## ZnBeB2O5 (P21/c, no. 14)
a learned potential, on a structure that the potential relaxed and DFT didn't results
MLIP-relaxed volume (no DFT relaxation): 9.80 A^3/atom
MLFF formation energy E_form of the MLFF-optimised structure without DFT re-optimisation: -2.612 eV/atom
MLIP energy above competing phases (MLIP-relaxed structure, no DFT relaxation): 45 meV per atom

## LiHgB3O6 (C2/m, no. 12)
a learned potential, on a structure that the potential relaxed and DFT didn't results
MLIP-relaxed volume (no DFT relaxation): 13.59 A^3/atom
MLFF formation energy E_form of the MLFF-optimised structure without DFT re-optimisation: -2.233 eV/atom
MLIP energy above competing phases (MLIP-relaxed structure, no DFT relaxation): 84 meV per atom

## RuPd6Pt9P2 (C2/m)
a learned potential, on a structure that the potential relaxed and DFT didn't results
MLIP-relaxed volume (no DFT relaxation): 14.49 A^3/atom
MLFF formation energy E_form of the MLFF-optimised structure without DFT re-optimisation: -0.186 eV/atom
MLIP energy above competing phases (MLIP-relaxed structure, no DFT relaxation): 52 meV per atom

## Ni3Be3Si2 (R-3m, no. 166)
a learned potential, on a structure that the potential relaxed and DFT didn't results
MLIP-relaxed volume (no DFT relaxation): 11.03 A^3/atom
MLFF formation energy E_form of the MLFF-optimised structure without DFT re-optimisation: -0.278 eV/atom
MLIP energy above competing phases (MLIP-relaxed structure, no DFT relaxation): 138 meV per atom

## LiBF4 (Cmcm, no. 63)
a learned potential, on a structure that the potential relaxed and DFT didn't results
MLIP-relaxed volume (no DFT relaxation): 10.17 A^3/atom
MLFF formation energy E_form of the MLFF-optimised structure without DFT re-optimisation: -3.211 eV/atom
MLIP energy above competing phases (MLIP-relaxed structure, no DFT relaxation): 8 meV per atom
measured: LiBF4 (P3121): volume = 12.67 Å³/atom (200 K, diffraction), formation enthalpy = -1843 kJ/mol, or -3.184 eV/atom (298.15 K, National Bureau of Standards critical evaluation of thermochemical measurements)

## Y3PdH5 (Pmmm, no. 47)
a learned potential, on a structure that the potential relaxed and DFT didn't results
MLIP-relaxed volume (no DFT relaxation): 12.53 A^3/atom
MLFF formation energy E_form of the MLFF-optimised structure without DFT re-optimisation: -0.742 eV/atom
MLIP energy above competing phases (MLIP-relaxed structure, no DFT relaxation): 66 meV per atom

## CuZnSn3P5 (P1, no. 1)
a learned potential, on a structure that the potential relaxed and DFT didn't results
MLIP-relaxed volume (no DFT relaxation): 22.35 A^3/atom
MLFF formation energy E_form of the MLFF-optimised structure without DFT re-optimisation: -0.152 eV/atom
MLIP energy above competing phases (MLIP-relaxed structure, no DFT relaxation): 14 meV per atom

## CsNa12Bi (Fm-3c, no. 226)
a learned potential, on a structure that the potential relaxed and DFT didn't results
MLIP-relaxed volume (no DFT relaxation): 39.97 A^3/atom
MLFF formation energy E_form of the MLFF-optimised structure without DFT re-optimisation: -0.067 eV/atom
MLIP energy above competing phases (MLIP-relaxed structure, no DFT relaxation): 67 meV per atom

## LiPt2Cd5 (P4/mmm)
a learned potential, on a structure that the potential relaxed and DFT didn't results
MLIP-relaxed volume (no DFT relaxation): 17.30 A^3/atom
MLFF formation energy E_form of the MLFF-optimised structure without DFT re-optimisation: -0.333 eV/atom
MLIP energy above competing phases (MLIP-relaxed structure, no DFT relaxation): 17 meV per atom

## Pt4ZnInSi (P4/mmm)
a learned potential, on a structure that the potential relaxed and DFT didn't results
MLIP-relaxed volume (no DFT relaxation): 15.36 A^3/atom
MLFF formation energy E_form of the MLFF-optimised structure without DFT re-optimisation: -0.565 eV/atom
MLIP energy above competing phases (MLIP-relaxed structure, no DFT relaxation): 51 meV per atom

## SnF (P6/mmm, no. 191)
a learned potential, on a structure that the potential relaxed and DFT didn't results
MLIP-relaxed volume (no DFT relaxation): 22.10 A^3/atom
MLFF formation energy E_form of the MLFF-optimised structure without DFT re-optimisation: -1.585 eV/atom
MLIP energy above competing phases (MLIP-relaxed structure, no DFT relaxation): 190 meV per atom

## Li4Mg2B6H3 (P-3m1, no. 164)
a learned potential, on a structure that the potential relaxed and DFT didn't results
MLIP-relaxed volume (no DFT relaxation): 9.17 A^3/atom
MLFF formation energy E_form of the MLFF-optimised structure without DFT re-optimisation: -0.226 eV/atom
MLIP energy above competing phases (MLIP-relaxed structure, no DFT relaxation): 80 meV per atom

## Rb4Hg3 (P63/m, no. 176)
a learned potential, on a structure that the potential relaxed and DFT didn't results
MLIP-relaxed volume (no DFT relaxation): 54.29 A^3/atom
MLFF formation energy E_form of the MLFF-optimised structure without DFT re-optimisation: -0.121 eV/atom
MLIP energy above competing phases (MLIP-relaxed structure, no DFT relaxation): 54 meV per atom

## CoB2N2 (P3m1)
a learned potential, on a structure that the potential relaxed and DFT didn't results
MLIP-relaxed volume (no DFT relaxation): 7.02 A^3/atom
MLFF formation energy E_form of the MLFF-optimised structure without DFT re-optimisation: -0.882 eV/atom
MLIP energy above competing phases (MLIP-relaxed structure, no DFT relaxation): 184 meV per atom

## Nb2O5 (Pbam, no. 55)
a learned potential, on a structure that the potential relaxed and DFT didn't results
MLIP-relaxed volume (no DFT relaxation): 12.15 A^3/atom
MLFF formation energy E_form of the MLFF-optimised structure without DFT re-optimisation: -2.802 eV/atom
MLIP energy above competing phases (MLIP-relaxed structure, no DFT relaxation): 54 meV per atom
measured: Nb2O5 (C2/c): volume = 11.91 Å³/atom (diffraction); Nb2O5 (monoclinic): formation enthalpy = -1897 kJ/mol (298 K)

## LaBi3S6 (Pmn21)
a learned potential, on a structure that the potential relaxed and DFT didn't results
MLIP-relaxed volume (no DFT relaxation): 24.78 A^3/atom
MLFF formation energy E_form of the MLFF-optimised structure without DFT re-optimisation: -0.851 eV/atom
MLIP energy above competing phases (MLIP-relaxed structure, no DFT relaxation): 12 meV per atom

## In9Ta4F24 (P-1)
a learned potential, on a structure that the potential relaxed and DFT didn't results
MLIP-relaxed volume (no DFT relaxation): 17.85 A^3/atom
MLFF formation energy E_form of the MLFF-optimised structure without DFT re-optimisation: -2.576 eV/atom
MLIP energy above competing phases (MLIP-relaxed structure, no DFT relaxation): 41 meV per atom

## Pt3Al5Si (P3m1, no. 156)
a learned potential, on a structure that the potential relaxed and DFT didn't results
MLIP-relaxed volume (no DFT relaxation): 16.64 A^3/atom
MLFF formation energy E_form of the MLFF-optimised structure without DFT re-optimisation: -0.841 eV/atom
MLIP energy above competing phases (MLIP-relaxed structure, no DFT relaxation): 21 meV per atom

## Mg2BeAl2B10 (P6/mmm, no. 191)
a learned potential, on a structure that the potential relaxed and DFT didn't results
MLIP-relaxed volume (no DFT relaxation): 8.54 A^3/atom
MLFF formation energy E_form of the MLFF-optimised structure without DFT re-optimisation: -0.096 eV/atom
MLIP energy above competing phases (MLIP-relaxed structure, no DFT relaxation): 66 meV per atom

## BeP2O6 (C2221, no. 20)
a learned potential, on a structure that the potential relaxed and DFT didn't results
MLIP-relaxed volume (no DFT relaxation): 13.57 A^3/atom
MLFF formation energy E_form of the MLFF-optimised structure without DFT re-optimisation: -2.632 eV/atom
MLIP energy above competing phases (MLIP-relaxed structure, no DFT relaxation): 16 meV per atom
measured: BeP2O6 (P21/c): volume = 11.51 Å³/atom (diffraction)

## Na4Al3Ge3O12I (P-43n)
a learned potential, on a structure that the potential relaxed and DFT didn't results
MLIP-relaxed volume (no DFT relaxation): 16.59 A^3/atom
MLFF formation energy E_form of the MLFF-optimised structure without DFT re-optimisation: -2.519 eV/atom
MLIP energy above competing phases (MLIP-relaxed structure, no DFT relaxation): -20 meV per atom
measured: volume = 16.79 Å³/atom (diffraction)

## Hf5O7F6 (P2/m, no. 10)
a learned potential, on a structure that the potential relaxed and DFT didn't results
MLIP-relaxed volume (no DFT relaxation): 13.70 A^3/atom
MLFF formation energy E_form of the MLFF-optimised structure without DFT re-optimisation: -3.864 eV/atom
MLIP energy above competing phases (MLIP-relaxed structure, no DFT relaxation): 101 meV per atom

## Na2MgP (P4/nmm, no. 129)
a learned potential, on a structure that the potential relaxed and DFT didn't results
MLIP-relaxed volume (no DFT relaxation): 24.97 A^3/atom
MLFF formation energy E_form of the MLFF-optimised structure without DFT re-optimisation: -0.510 eV/atom
MLIP energy above competing phases (MLIP-relaxed structure, no DFT relaxation): 51 meV per atom

## Li4PdBi5 (P4/mmm, no. 123)
a learned potential, on a structure that the potential relaxed and DFT didn't results
MLIP-relaxed volume (no DFT relaxation): 22.74 A^3/atom
MLFF formation energy E_form of the MLFF-optimised structure without DFT re-optimisation: -0.380 eV/atom
MLIP energy above competing phases (MLIP-relaxed structure, no DFT relaxation): 36 meV per atom

## Mg2AuH2 (I4/mmm)
a learned potential, on a structure that the potential relaxed and DFT didn't results
MLIP-relaxed volume (no DFT relaxation): 12.11 A^3/atom
MLFF formation energy E_form of the MLFF-optimised structure without DFT re-optimisation: -0.238 eV/atom
MLIP energy above competing phases (MLIP-relaxed structure, no DFT relaxation): 135 meV per atom

## ZrSnH (Cmcm, no. 63)
a learned potential, on a structure that the potential relaxed and DFT didn't results
MLIP-relaxed volume (no DFT relaxation): 16.64 A^3/atom
MLFF formation energy E_form of the MLFF-optimised structure without DFT re-optimisation: -0.348 eV/atom
MLIP energy above competing phases (MLIP-relaxed structure, no DFT relaxation): 216 meV per atom

## Li3Si (Fm-3m, no. 225)
a learned potential, on a structure that the potential relaxed and DFT didn't results
MLIP-relaxed volume (no DFT relaxation): 14.35 A^3/atom
MLFF formation energy E_form of the MLFF-optimised structure without DFT re-optimisation: -0.213 eV/atom
MLIP energy above competing phases (MLIP-relaxed structure, no DFT relaxation): 56 meV per atom

## SrPd2Zn2 (I4/mmm, no. 139)
a learned potential, on a structure that the potential relaxed and DFT didn't results
MLIP-relaxed volume (no DFT relaxation): 19.41 A^3/atom
MLFF formation energy E_form of the MLFF-optimised structure without DFT re-optimisation: -0.546 eV/atom
MLIP energy above competing phases (MLIP-relaxed structure, no DFT relaxation): 62 meV per atom

## Li2PtP (F-43m, no. 216)
a learned potential, on a structure that the potential relaxed and DFT didn't results
MLIP-relaxed volume (no DFT relaxation): 12.23 A^3/atom
MLFF formation energy E_form of the MLFF-optimised structure without DFT re-optimisation: -0.651 eV/atom
MLIP energy above competing phases (MLIP-relaxed structure, no DFT relaxation): 81 meV per atom

## AgPrI4 (I41/a, no. 88)
a learned potential, on a structure that the potential relaxed and DFT didn't results
MLIP-relaxed volume (no DFT relaxation): 36.00 A^3/atom
MLFF formation energy E_form of the MLFF-optimised structure without DFT re-optimisation: -1.157 eV/atom
MLIP energy above competing phases (MLIP-relaxed structure, no DFT relaxation): 47 meV per atom

## Y2CN (I41/amd, no. 141)
a learned potential, on a structure that the potential relaxed and DFT didn't results
MLIP-relaxed volume (no DFT relaxation): 15.32 A^3/atom
MLFF formation energy E_form of the MLFF-optimised structure without DFT re-optimisation: -0.987 eV/atom
MLIP energy above competing phases (MLIP-relaxed structure, no DFT relaxation): 211 meV per atom

## Cs3TlF6 (Ia-3d, no. 230)
a learned potential, on a structure that the potential relaxed and DFT didn't results
MLIP-relaxed volume (no DFT relaxation): 24.48 A^3/atom
MLFF formation energy E_form of the MLFF-optimised structure without DFT re-optimisation: -2.538 eV/atom
MLIP energy above competing phases (MLIP-relaxed structure, no DFT relaxation): 68 meV per atom
measured: Cs3TlF6 (I4/mmm): volume = 22.22 Å³/atom (diffraction)